First-principles data

Formula; Symmetry; Case; lab value; Method; Result
lithium hexafluoroarsenate (LiAsF6); R-3; biaxially strained by +1% in the (10-10) plane; unstrained LiAsF6 (R-3): a = 5.016, c = 13.028 Å (powder XRD); DFT-PBE; "unit-cell edge length c 13.41 angstrom; mass per unit volume 3.122 g/cm³; mean nearest-neighbour (NN) spacing 1.810 angstrom; distance from fluorine to the closest atom in its first coordination shell 1.773 angstrom; longest F–neighbour distance in the first coordination sphere 1.773 angstrom; εzz (z normal to the (10-10) plane) -0.341 %"
titanium monoselenide (TiSe); Pnma; -; -; DFT-PBEsol; DOS within ~0.4 eV of EF 0.617 states/eV per atom